Computed values

Crystal, Symmetry, System, Method, Remark, Result, measured
TiNbO4, R-3m, -, MACE-MPA-0 (machine-learned potential), -, shear modulus (Hill average) 61.22 GPa; Young's modulus (Hill average) 169.0 GPa; elastic constant C11 316.0 GPa; elastic constant C12 162.2 GPa; elastic constant C13 223.6 GPa; elastic constant C33 269.8 GPa, -
zinc metavanadate (ZnV₂O₆), C2/m, "+2.4% (100) biaxial strain, out-of-plane dimension fixed", GGA-PBE, doubtful: this method may have relaxed the cell to another structure than the given one, mean distance to the nearest neighbour 1.759 Å; shortest distance from V to its first shell of neighbours 1.665 Å; longest distance from V to its first shell of neighbours 2.055 Å, -
niobium diselenide (NbSe₂), -, "two-dimensional crystal, ε_biax = +1.2% in plane", GFN1-xTB (tight binding), -, "density of states within about 0.2 eV of the Fermi level 1.594 states/eV per atom; energy relative to the unstrained cell 1.595 meV/atom; mean in-plane stress, positive in tension 0.653 N/m", -
Mg2STe, P3m1, -2% biaxial strain in the (11-20) plane, GGA-PBEsol, without LO-TO splitting, top optical phonon 353 cm-1, -
BiSbSe₃, -, "two-dimensional crystal, uniaxial Δa/a0 = +2% at fixed transverse dimensions, with a the shortest lattice vector", GGA-PBE, -, mean distance to the nearest neighbour 2.884 Å; height between the outermost atoms 6.902 Å; shortest distance from Bi to its first shell of neighbours 2.870 Å; longest distance from Bi to its first shell of neighbours 3.109 Å, -
W₇Ta, C2/m, biaxially strained by -2.25% in the (001) plane, GGA-PBE, -, calculated band gap 0.0 eV, -
Fe4CoMn2Ni, R3m, -, MACE-MPA-0 (machine-learned potential), -, lowest optical phonon at the zone centre (negative if imaginary) 120.0 cm⁻¹, -
NbK₆AsSe₈, R3, -, PET-MAD-S 1.6 (machine-learned potential), -, elastic constant C44 8.95 GPa; Poisson's ratio (Hill average) 0.340; longitudinal speed of sound in a polycrystal 2.719 km/s; transverse speed of sound in a polycrystal 1.339 km/s; elastic Debye temperature 140.8 K, -
VMoC2, P4/mmm, +2.25% biaxial strain in the (110) plane, GGA-PBE, -, "density of states within about 0.2 eV of the Fermi level 0.613 states/eV per atom; mean Fermi velocity 4.968 10⁵ m/s; energy relative to the unstrained cell 20.87 meV/atom; mean in-plane stress, positive in tension 14.48 GPa", -
MnCaB₄C₄, P4/m, -, MACE-MPA-0 (machine-learned potential), -, lowest optical phonon at the zone centre (negative if imaginary) -76.54 cm⁻¹, -
rutile germanium dioxide, P4₂/mnm, uniaxial [100] strain of -0.8%, GLLB-SC, -, mean electron mass 0.26 m_e, -
zinc germanium nitride (ZnGeN₂), P3m1, -, LDA, without LO-TO splitting, top optical phonon 788 cm-1, "ZnGeN2 (Pna21): highest zone-centre phonon 785.9 cm⁻¹ (single crystal, polarized micro-Raman)"